Q: What does WC give for MoN3W2 (Amm2) (-1% (001) biaxial strain)?
A: The calculated band gap is 0.00 eV.

Q: What does GGA-PBE give for Co2SbTm5 (I4/mcm)?
A: The lattice constant a is 7.455 Å and the lattice constant c is 13.41 Å.

Q: What does GGA-PBEsol give for InN2OTa (C2/m)?
A: The volume is 12.1 Å³/atom.

Q: What does GGA-PBEsol give for O3-NaS2V (remark: not the ground state)?
A: The density is 3.280 g/cm³, the mean distance to the nearest neighbour is 2.520 Å, the lattice constant a is 3.526 Å, the lattice constant c is 19.48 Å and the mean distance from the V site to its 6 nearest neighbours is 2.426 Å.
Experimentally, it has a = 3.57, c = 19.65 Å (α-NaFeO2 type, hexagonal axes).

Q: What does GGA-PBE give for IrTiSi2 (Pmn21)?
A: The calculated band gap is 0.00 eV.

Task: estimate the GGA-PBE result for ordered Hf0.25Zr0.75O2 (P2).
Answer: lowest optical phonon at the zone centre (negative if imaginary) 117.7 cm⁻¹, mean electronic relative permittivity 4.974 and long-wavelength refractive index (mean over directions) 2.230

Task: estimate the rev-vdW-DF2 result for ordered GeS0.25Se0.5Te0.25 (Pm) (under uniaxial strain of +1.5% in the [010] direction).
Answer: volume 24.2 Å³/atom

Q: What does GGA-PBE give for Ni3S2 (R32) (+1.2% biaxial strain in the (11-20) plane)?
A: The density of states within about 0.2 eV of the Fermi level is 0.439 states/eV per atom, the energy relative to the unstrained cell is 2.195 meV/atom and the mean in-plane stress, positive in tension is 2.275 GPa.

Task: estimate the r²SCAN result for AsNb (I41md) (-3% (100) biaxial strain).
Answer: calculated band gap 0.00 eV
In experiments on unstrained AsNb (I41md), the band gap is 0 eV (metallic, no gap).

Task: estimate the RPBE result for a freestanding sheet of MoS4Ta.
Answer: density of states within about 0.2 eV of the Fermi level 0.449 states/eV per atom

Task: estimate the LDA result for Al4C2Ge (R3m) (8 GPa).
Answer: lattice constant a 3.147 Å, lattice constant c 31.71 Å, density 3.747 g/cm³, mean distance to the nearest neighbour 2.061 Å, shortest distance from Ge to its first shell of neighbours 2.454 Å and longest distance from Ge to its first shell of neighbours 2.454 Å

Q: What does GLLB-SC give for Cd4PTe2Br (Pmm2) (+2.4% uniaxial strain along [100], other dimensions held)?
A: The calculated smallest direct gap is 1.035 eV.